In experiments on MnTe2 (Pa-3), the volume is 27.89 Å³/atom (diffraction). DFT (LDA) gives MnTe2 (space group P-3m1) (remark: doubtful) a cell volume per atom of 22.7 Å^3/atom.

DD-RSH-CAM gives Mg_Li in LiH2AsOF6 (space group Imma) (1 in 4) (remark: doubtful) a calculated max. energy gap near EF of 5.574 eV.

DFT-PBEsol predicts that Cl_O (4-fold site) in PtCuCaO4 (space group Imma) (1 in 16) (remark: doubtful: the moment doesn't fit the electron count, so bands are partly filled on this k-mesh) has a total spin magnetic moment of the cell of 1.371 μB and a largest single-site spin moment (m_max) of 0.389 μB.

hybrid DFT (HSE06) gives the (010) surface of Ag3Al5 (space group Cm) (5.8 Å film) (remark: doubtful: it includes the strain energy of another functional's geometry) an E_surf of 0.92 J m⁻².

DFT (r2SCAN) predicts that SnPdZr (space group P6_3/mmc) has an a of 4.665 Å and a unit-cell edge length c of 6.143 Å.

r²SCAN+D3(BJ) gives a neutral Sn-on-Pt antisite in TaSn2Pt2Se10 (space group P-3m1) (45-atom cell, from the pure elements) an E_f of -0.13 eV.

DFT-PBEsol predicts that V_Pd^0 (site 2 of 3) in Pd3PtFe4 (space group Pmma) (32-atom cell, from the pure elements) has an E_f of 2.20 eV.

BEEF-vdW gives Ta_Sc in Pt9CrSc2 (space group P4/mmm) (1 in 4) (remark: doubtful: it includes the strain energy of another functional's geometry) a ΔE_sub of 1.00 eV.

DFT (LDA) gives the (010) facet of InSc2N3 (space group Pmmn) (9.1 Å film) a conduction band minimum below the vacuum level of 3.34 eV.

r²SCAN+SOC predicts that N_C (next to 3 Nb and 1 Si) in Nb2TaSiC4 (space group P3m1) (1 in 16) has a density of states within about 0.4 eV of the Fermi energy of 0.402 states/eV per atom.

hybrid DFT (HSE06) gives Bi2Sr2O2Te3 (space group C2/m) a calculated energy band gap of 1.32 eV.

DFT (r2SCAN) gives a thin film exposing the (100) face of NiCoLaP2 (about 8 Å thick, with Gd for the outermost La) a density of states within about 0.2 eV of the Fermi energy of 0.498 states/eV per atom, a spin polarization near the Fermi level of 3.32 % and a largest single-site spin moment (m_max) of 6.843 μB.